According to GGA-PBE, Sn3Ge5C2 in Imm2 has a volume of 21.9 Å3/atom. According to SevenNet-0 (machine-learned potential), In2Pt8Te in P4/mmm has a volume of 17.6 Å3/atom. At the SevenNet-l3i5 (machine-learned potential) level, MgZnGa4O8 in F-43m (+2.4% biaxial strain in the (110) plane) shows a volume of 11.1 Å3/atom. According to PET-OMat-S (machine-learned potential), ZrSc2As2Se2 in Pmmm (+1.5% isotropic strain within the (010) plane) has a volume of 23.4 Å3/atom. At the DFT-LDA level, Cd3S2Se in Cm (-0.75% isotropic strain within the (100) plane) shows a volume of 25.3 Å3/atom. At the SevenNet-l3i5 (machine-learned potential) level, ZnMgO2 in Ima2 shows a volume of 12.9 Å3/atom. According to MACE-MPA-0 (machine-learned potential), rock-salt LiBr in Fm-3m has a volume of 21.1 Å3/atom. Measurements on it find a volume of 20.81 Å³/atom (diffraction). According to GGA-PBE, Na3InO2 in Pmmm has a volume of 18.1 Å3/atom.